{"compound": "tetragonal thallium cesium scandium fluoride Tl2CsScF6", "space_group": "I4/m, #87", "system": "at 2 gigapascals", "method": "LAK", "theoretical E_gap [eV]": 4.4}
{"compound": "tetragonal strontium zirconium tin oxide Sr2ZrSnO6", "space_group": "P4mm, #99", "method": "mBJ", "theoretical E_gap [eV]": 4.2}
{"compound": "hexagonal boron nitride (BN)", "space_group": "P6_3/mmc, #194", "method": "optB88-vdW", "electron effective mass [mₑ]": 0.50}
{"compound": "corundum-type diindium trioxide", "space_group": "R-3c, #167", "system": "-1% equibiaxial strain in (0001)", "method": "GGA-PBEsol", "energy relative to the unstrained structure [meV per atom]": 2.597, "average in-plane stress (tensile positive) [GPa]": -3.167}
{"compound": "trigonal indium scandium nitride InScN2", "space_group": "P3m1, #156", "method": "PET-OMat-S (machine-learned potential)", "C44 [GPa]": 49.01, "Poisson's ratio from the Hill-averaged bulk and shear moduli": 0.326, "longitudinal sound speed in the polycrystalline material [km/s]": 6.183, "polycrystalline shear wave velocity [km/s]": 3.140, "ΘD (elastic) [K]": 422.1}
{"compound": "cubic NiTi2 intermetallic", "space_group": "Fm-3m, #225", "method": "r²SCAN", "average volume per atom [Å³ per atom]": 16, "observed": "NiTi2 (Fd-3m): volume 14.94 Å³/atom (diffraction)"}
{"compound": "rhombohedral RhCo intermetallic", "space_group": "R-3m, #166", "system": "uniaxial [11-20] strain of +2%", "method": "GGA-PBE", "density of states N(E) averaged over approximately EF ± 0.2 eV [states/eV per atom]": 1.485, "average electron speed at the Fermi level [10⁵ m/s]": 3.431, "spin polarisation of the electronic states near the Fermi level [%]": -32.49, "maximum spin magnetic moment on a single atom [μ_B]": 1.920, "energy relative to the unstrained structure [meV per atom]": 4.373, "stress along the uniaxial loading direction (positive for tension) [GPa]": 5.440}
{"compound": "monoclinic zirconium titanium platinum silicide Zr2TiPtSi4", "space_group": "Pm, #6", "system": "+1% equibiaxial strain in (100)", "method": "CHGNet 0.3.0 (machine-learned potential)", "average volume per atom [Å³ per atom]": 17}
{"compound": "fluorite-type mercury difluoride", "system": "at 2.5 gigapascals", "method": "GLLB-SC", "theoretical E_gap [eV]": 3.1}
{"compound": "trigonal PtSeTe", "space_group": "P3m1, #156", "method": "PBE+D3(BJ)", "unit-cell parameter a [Å]": 3.926, "cell length c [Å]": 4.895, "crystallographic density Dx [g cm⁻³]": 10.21, "nearest-neighbor distance averaged over all atoms [Å]": 2.611}
{"compound": "Sn4S3Se5", "space_group": "Cm", "system": "Cm order with 54% unlike pairs", "method": "PET-OMat-S+D3(BJ) (machine-learned potential)", "energy per atom referenced to the Cm-ordered phase with 46% unlike pairs [meV per atom]": 0.847}
{"compound": "rhombohedral zinc tin trioxide (ZnSnO3)", "space_group": "R-3, #148", "system": "in the ZnGeO3 lattice", "method": "GGA-PBE", "C33 [GPa]": 317.7, "C44 [GPa]": 59.15}
{"compound": "Sr2LaNbO6", "space_group": "Pmm2", "system": "+3% biaxial strain in the (001) plane, other dimensions held", "method": "GGA-PBEsol", "electron effective mass [mₑ]": 0.56}
{"compound": "Ag6GaSb", "space_group": "Pmm2", "method": "PET-OMAD-S (machine-learned potential)", "average volume per atom [Å³ per atom]": 18}
{"compound": "monoclinic GeSiCSn", "space_group": "Cm, #8", "method": "GGA-PBE", "average volume per atom [Å³ per atom]": 19}
{"compound": "tetragonal Fe2CoNi intermetallic", "space_group": "P4/mmm, #123", "method": "GGA-PBEsol", "unit-cell parameter a [Å]": 2.875, "cell length c [Å]": 5.313, "crystallographic density Dx [g cm⁻³]": 8.672, "nearest-neighbor distance averaged over all atoms [Å]": 2.427}
{"compound": "cubic perovskite BiAlO3", "system": "at 10 gigapascals", "method": "AM05", "electron effective mass [mₑ]": 0.19}
{"compound": "AuHgGe8", "space_group": "C222", "method": "r²SCAN", "remark": "doubtful: it includes the strain energy of another functional's geometry", "formation enthalpy [eV/atom]": 0.4}
{"compound": "rhombohedral manganese hafnium oxide MnHfO3", "space_group": "R3c, #161", "method": "r²SCAN", "remark": "not the ground state; doubtful", "electron effective mass [mₑ]": 2.43}
{"compound": "2H-SnS2", "space_group": "P-3m1", "system": "+3.6% shear strain between [1-100] and [0001]", "method": "PBE+D3(BJ)", "theoretical minimum vertical band gap [eV]": 1.711, "observed": "unstrained SnS2 (CdI2 type, P-3m1): smallest direct gap 2.88 eV (single crystal, forbidden direct transitions, optical absorption)"}
{"compound": "GaAlAsSb", "space_group": "R3m", "method": "PET-OMat-S (machine-learned potential)", "formation enthalpy [eV/atom]": -0.3}
{"compound": "rhombohedral SnZn2GeO6", "space_group": "R3, #146", "system": "+0.75% equibiaxial strain in (0001)", "method": "GGA-PBE", "εzz (z normal to the (0001) plane) [%]": -0.616}
{"compound": "Li4CuAsF3", "space_group": "P6/mmm", "method": "GGA-PBEsol", "average volume per atom [Å³ per atom]": 13}
{"compound": "PbAl2ZrO6", "space_group": "R32", "method": "GGA-PBE", "remark": "doubtful: it includes the strain energy of another functional's geometry", "formation enthalpy [eV/atom]": -2.5}
{"compound": "monoclinic Ge2Bi2Se2Te3", "space_group": "Cm, #8", "method": "PET-MAD-S 1.6 (machine-learned potential)", "remark": "without LO-TO splitting", "highest phonon wavenumber at q = 0 (without LO–TO splitting) [cm-1]": 195}
{"compound": "orthorhombic Sn2AsBr", "space_group": "Amm2, #38", "system": "uniaxial [100] strain of +3%", "method": "rev-vdW-DF2", "unit-cell parameter a [Å]": 4.383, "lattice parameter b [Å]": 4.282, "cell length c [Å]": 11.98, "crystallographic density Dx [g cm⁻³]": 5.795, "nearest-neighbor distance averaged over all atoms [Å]": 2.852, "shortest As nearest-neighbour distance [Å]": 2.635}
{"compound": "monoclinic CoNiAl2 intermetallic", "space_group": "P2/m, #10", "system": "-0.75% equibiaxial strain in (010)", "method": "GGA-PBE", "total magnetic moment per atom [μB per atom]": 0.2}
{"compound": "rhombohedral barium lanthanum tantalum oxide Ba2LaTaO6", "space_group": "R-3, #148", "method": "MACE-MPA-0+D3(BJ) (machine-learned potential)", "minimum optical phonon frequency ω_min at the Γ point (imaginary modes negative) [cm-1]": 29.30}
{"compound": "orthorhombic tin lead sulfide SnPb3S4", "space_group": "Cmmm, #65", "system": "at 4 gigapascals", "method": "GGA-PBEsol", "unit-cell parameter a [Å]": 8.131, "lattice parameter b [Å]": 11.49, "cell length c [Å]": 4.063, "crystallographic density Dx [g cm⁻³]": 7.596, "nearest-neighbor distance averaged over all atoms [Å]": 2.855, "shortest S nearest-neighbour distance [Å]": 2.835}
{"compound": "TiV2NbSi8", "space_group": "Pmm2", "system": "+2% biaxial strain in the (001) plane", "method": "GGA-PBE", "density of states N(E) averaged over approximately EF ± 0.4 eV [states/eV per atom]": 0.577, "energy relative to the unstrained structure [meV per atom]": 10.01, "average in-plane stress (tensile positive) [GPa]": 5.668}
{"compound": "trigonal cobalt palladium nickel silicide CoPd3Ni2Si3", "space_group": "P3m1, #156", "method": "MACE-MPA-0 (machine-learned potential)", "formation enthalpy [eV/atom]": -0.3}
{"compound": "tetragonal WSiC2", "space_group": "P-4m2, #115", "method": "LDA", "formation enthalpy [eV/atom]": 0.4}